First-principles data

| crystal | symmetry | case | method | remark | result | lab value |
|---|---|---|---|---|---|---|
| trigonal N2SU2 | P-3m1, #164 | neutral N vacancy, 30-atom cell | HSE | - | total magnetization of the cell 27 μ_B; highest spin moment of any atom 1.704 μ_B | - |
| C11b Cr2Al | I4/mmm | Si substituting for Cr, 1 in 18 | HSE | - | electronic DOS in a window of about ±0.4 eV centered on the Fermi energy 0.441 states/eV per atom | - |
| rhombohedral Ni4Ti3 | R-3, #148 | Zr substitutional on Ti, 1 in 12 | HSEsol | - | electronic DOS in a window of about ±0.4 eV centered on the Fermi energy 0.487 states/eV per atom | - |
| HgAsP | R3m | (11-20) surface, 3.5 Å film | v2-sregTM | - | electronic DOS in a window of about ±0.2 eV centered on the Fermi energy 0.435 states/eV per atom | - |
| CrSeBr | Pmmn | sheet, 2 layers | rVV10 | - | ionization potential 5.88 eV | - |
| tetragonal CrMnV4 | P4/mmm, #123 | neutral Mn antisite on the vanadium site (next to 1 Cr, 4 Mn and 9 V), 24-atom cell | GGA-PBEsol | - | electronic DOS in a window of about ±0.4 eV centered on the Fermi energy 0.822 states/eV per atom | - |
| tetragonal NpRu2Si2 | I4/mmm, #139 | - | GGA-PBEsol | - | volume per atom 16.1 A^3/atom | volume 16.33 Å³/atom (diffraction) |
| alpha-AgGaO2 | R-3m | W substituting for Ga, 1 in 7 | GAM | doubtful | total magnetization of the cell 0.002 μ_B; highest spin moment of any atom 0.000 μ_B | - |
| monoclinic Co2Fe | C2/m, #12 | - | r²SCAN | - | ΔEf -0.14 eV/atom | - |
| hexagonal Mn3Ta2V | P6_3/mmc, #194 | - | GGA-PBEsol | - | ΔEf -0.25 eV/atom | - |
| hexagonal NbS2 (niobium disulphide) | P-6m2, #187 | nanosheet, 2 layers | r²SCAN+rVV10 | - | work function 6.28 eV | - |
| tetragonal CdGeK2O4 | I-4, #82 | - | HSE | - | ΔEf -1.63 eV/atom | - |
| MgMn2F6 | R-3 | - | r²SCAN | - | ΔEf -3.12 eV/atom | - |
| tetragonal CdCuP4Si2 | I-4, #82 | - | MS1 | - | volume per atom 19.5 A^3/atom | - |
| tetragonal Ag4Ca5Ga2La | P4/mmm, #123 | middle pair | LDA | - | electronic DOS in a window of about ±0.4 eV centered on the Fermi energy 0.687 states/eV per atom | - |
| orthorhombic Co7Cu | Imm2, #44 | - | MACE-MPA-0 (machine-learned potential) | - | modulus of rigidity (Hill average) 83.59 GPa; Hill Young's modulus EH 218.1 GPa; νH 0.305; speed of sound (longitudinal, polycrystalline) 5.760 km/s; S-wave velocity of the polycrystalline material 3.051 km/s; ΘD (elastic) 456.4 K | - |